How well do first-principles methods describe La5Si4 (P41212)?

Volume
- calculated, DFT-PBEsol: 26.88 Å³/atom
- calculated, DFT-r2SCAN: 28.35 Å³/atom
- lab: 27.78 Å³/atom (diffraction)

Density
- calculated, DFT-r2SCAN: 5.25 g/cm³
- calculated, DFT-PBEsol: 5.54 g/cm³
- lab: 5.372 g/cm³ (X-ray)